Computed values

PBE+D3(BJ) predicts that iridium ditelluride in P-3m1, #164 (+2% biaxial strain in the (0001) plane) has an a of 4.017 angstrom, a c of 5.186 angstrom, a ρ of 10.25 g/cc, a mean nearest-neighbour distance of 2.672 angstrom, a shortest Te nearest-neighbour distance of 2.672 angstrom and a largest Te–ligand distance in the first coordination shell of 2.672 angstrom. In experiments on unstrained IrTe2 (CdI2 type, P-3m1), a = 3.93, c = 5.393 Å. In experiments on unstrained IrTe2 (P-3m1), the density is 10.3 g/cm³ (X-ray density).

PET-OMAD-S (machine-learned potential) gives PdZnPb8 in C222, #21 (+2.4% biaxial strain in the (010) plane) an average volume per atom of 28.2 Å³ per atom.

PBEsol predicts that TbRhSi3 in I4mm, #107 (+1.5% biaxial strain in the (001) plane) has a magnetic moment of 1.17 μB per atom.

rev-vdW-DF2 gives a sheet of GeSb2Se2Te2 (+2.4% biaxial strain in its plane) (remark: doubtful) an ionization energy of 6.10 eV.

PBE predicts that PdAu4Cu3Sn4 in C2/m, #12 (-0.8% uniaxial strain along [010]) has a N(E) within ~0.4 eV of EF of 0.350 states/eV per atom, a strain-induced change in total energy of 0.420 meV atom⁻¹ and a σ (uniaxial, tension positive) of -0.776 GPa.

PBEsol gives YSc2Ga3N6 in Cm, #8 an electron effective mass m* of 0.44 m₀.

WC gives CaAl2HfO6 in I-42m, #121 (remark: doubtful: it includes the strain energy of another functional's geometry) an E_form of -3.21 eV per atom.

LDA+U gives HFeSe2 in P-1, #2 (at 6 GPa) a N(E) within ~0.4 eV of EF of 0.287 states/eV per atom.

PET-OMAD-S (machine-learned potential) predicts that Si3Ge2Sn in Imm2 (+2.4% biaxial strain in the (001) plane) has an average volume per atom of 23.5 Å³ per atom.

SevenNet-l3i5 (machine-learned potential) predicts that strontium titanate in R3m, #160 has an average volume per atom of 12.4 Å³ per atom. As measured, SrTiO3 (Pm-3m) has a volume of 11.91 Å³/atom (diffraction).

PBEsol gives PtCuAl in I4mm, #107 an E_form of -0.58 eV per atom.

GFN1-xTB (tight binding) gives In6N5P in P3m1 (remark: without LO-TO splitting) a maximum zone-center phonon frequency (no LO-TO splitting) of 438 cm⁻¹.

GW (G0W0 from PBE) predicts that wurtzite magnesium sulfide in P63mc, #186 (+0.8% biaxial strain in the (0001) plane) has a computed lowest direct bandgap of 4.998 eV.

PBE gives Na2MgMn3O8 in R-3m, #166 an electron effective mass m* of 1.52 m₀.

PET-OMat-S (machine-learned potential) predicts that ordered InP0.5As0.5 in P3m1, #156 (-0.5% uniaxial strain along [0001]) (remark: without LO-TO splitting) has a maximum zone-center phonon frequency (no LO-TO splitting) of 288 cm⁻¹.

PBEsol gives PdNi6In5 in Imm2, #44 a largest Ni–ligand distance in the first coordination shell of 2.689 angstrom.

MACE-MPA-0 (machine-learned potential) predicts that ScInSi2O7 in C2, #5 (+3% uniaxial strain along [010]) has an average volume per atom of 12.3 Å³ per atom.

PBEsol gives ScYN2 in P4/mmm, #123 (on the lattice of ScInN2) (remark: doubtful) a G_VRH of 164.7 GPa, a VRH Young's modulus of 404.5 GPa, a C11 of 470.8 GPa, a C12 of 182.4 GPa, a C13 of 111.1 GPa and a C33 of 484.3 GPa.

LDA predicts that zinc selenide in Fm-3m, #225 has an average volume per atom of 17.7 Å³ per atom. In the lab, ZnSe (F-43m) shows a volume of 22.76 Å³/atom (diffraction).

rSCAN gives Pt2Si in P63/mmc (at 20 GPa) a N(E) within ~0.2 eV of EF of 0.414 states/eV per atom.

PET-MAD-S 1.6 (machine-learned potential) predicts that AuAg2CuIn in R3m, #160 has a bulk modulus B of 89 GPa.

r2SCAN predicts that YSc2In2N5 in R3m, #160 (+1.5% uniaxial strain along [11-20]) (remark: doubtful) has an electron effective mass m* of 0.58 m₀.

MACE-MPA-0 (machine-learned potential) gives SrGeO3 in R32 (at 5 GPa) (remark: without LO-TO splitting) a maximum zone-center phonon frequency (no LO-TO splitting) of 741 cm⁻¹.

PBEsol gives ordered Ge0.5Si0.5O2 in Pmn21, #31 a lowest optical phonon frequency at Γ (imaginary shown as negative) of 177.8 cm⁻¹.

optB88-vdW gives α-alumina in R-3c, #167 (-3.6% biaxial strain in the (0001) plane) an electron effective mass m* of 0.40 m₀.

PBEsol gives hexagonal gallium phosphide (+1% uniaxial strain along [11-20], other dimensions held) (remark: doubtful) a mean high-frequency relative permittivity of 10.43 and a zero-frequency electronic refractive index (directional average) of 3.229. Experimentally, unstrained GaP (F-43m) has an electronic permittivity of 9.1 (300 K). Experimentally, unstrained GaP (sphalerite, F-43m) has a refractive index of 3.37.

MACE-MPA-0 (machine-learned potential) predicts that Mo4IrPt2Ag in Pmm2, #25 (-0.75% biaxial strain in the (001) plane) has an average volume per atom of 15.3 Å³ per atom.

PBEsol predicts that SrLaFeTiO6 in F-43m, #216 (+0.75% uniaxial strain along [111]) has a magnetic moment of 0.10 μB per atom.

MACE-MPA-0+D3(BJ) (machine-learned potential) gives trigonal Se in P3121 (+3% biaxial strain in the (0001) plane) an average volume per atom of 29.8 Å³ per atom. When unstrained Se (P3121) is measured, the volume is 26.10 Å³/atom (diffraction).

PBE gives SnWO5 in Pm, #6 an E_form of -1.74 eV per atom.

LDA predicts that PdCo in R-3m, #166 (remark: not the ground state) has a N(E) within ~0.4 eV of EF of 1.540 states/eV per atom and a maximum local spin moment of 1.855 Bohr magnetons. As measured, PdCo (alloy, Fm-3m) has an ordered moment of 2 μB (for Co, neutron diffuse scattering).

LDA predicts that CdZn3S2Se2 in P3m1, #156 has an orientationally averaged effective hole mass (harmonic average) of 0.261 m₀.